First-principles data

## Lu2Ga2P2SbAs in P2
PET-OMAD-S (machine-learned potential) results
volume: 22.5 Å^3/atom

## Al6WO12 in R-3
MACE-MPA-0 (machine-learned potential) results
volume: 9.3 Å^3/atom

## Zr2FeIn in P4/mmm
AM05 results
remark: doubtful: it relaxed to a cell whose proportions differ from the given one's by over 8%
volume: 18.4 Å^3/atom

## L12 ScAl3
PET-OMAD-S (machine-learned potential) results
volume: 16.9 Å^3/atom

## MgSiAs2 in Pna2_1
r2SCAN+D3(BJ) results
volume: 23.1 Å^3/atom

## In4NSb3 in Pmm2
PET-OMAD-S (machine-learned potential) results
volume: 28.5 Å^3/atom

## Hg5SeTe4 in I-4
r2SCAN+rVV10 results
volume: 33.5 Å^3/atom

## La2O2BrI in P4mm
rVV10 results
volume: 24.3 Å^3/atom

## InGa4P2As3 in R3m
PET-MAD-S 1.6 (machine-learned potential) results
volume: 22.9 Å^3/atom

## Sn4SiGe3 in Cm
DFT-PBEsol results
volume: 28.1 Å^3/atom

## InSnS3 in P-31m
DFT (LDA) results
volume: 23.5 Å^3/atom

## Rb2TiCl2I4 in C2/m
DFT-r2SCAN results
volume: 36.9 Å^3/atom

## LuAuGe in P6_3mc, uniaxial strain ∥ [1-100]: -2%
PET-OMAD-S (machine-learned potential) results
volume: 19.4 Å^3/atom
experimental value: unstrained LuAuGe (P63mc): volume 19.68 Å³/atom (diffraction)

## Mg2HgZn3O6 in P3m1
DFT (LDA) results
volume: 12.2 Å^3/atom

## V2CGe in R-3m
DFT-PBEsol results
volume: 11.8 Å^3/atom

## CoNiTe2O2 in P4mm, biaxial ε_∥ = +1.2%, (001) plane
DFT-r2SCAN results
remark: doubtful
volume: 17.8 Å^3/atom

## Sc4GaPS2 in P2/m
DFT-HSE06 results
volume: 18.7 Å^3/atom

## WVC in P-3m1
DFT-PBEsol results
volume: 11.5 Å^3/atom

## Nb9Fe2Ru in C2/m, -1% biaxial strain in the (001) plane
DFT-HSE06 results
volume: 15.9 Å^3/atom

## MgCdZnO3 in P3m1, biaxial ε_∥ = -1%, (0001) plane
PET-MAD-S 1.6 (machine-learned potential) results
volume: 13.0 Å^3/atom

## FeSi-type RuSi in P213, -3% biaxial strain in the (111) plane
DFT-r2SCAN results
volume: 12.5 Å^3/atom

## NaLi4NBr2 in R-3m
DFT-HSE06 results
volume: 16.5 Å^3/atom

## GeSSe in P3m1
r2SCAN+D3(BJ) results
volume: 21.3 Å^3/atom

## BeZn2O3 in Cmc2_1
DFT-r2SCAN results
volume: 9.8 Å^3/atom